Formula; Space group; Functional; Atomic volume [Å3/atom]; experiment
TlPbI2Br; Pmmm; DFT-r2SCAN; 43.1; -
YF3; P6_3/mmc, hexagonal; DFT-HSE06; 11.6; YF3 (Pnma): volume 11.96 Å³/atom (diffraction)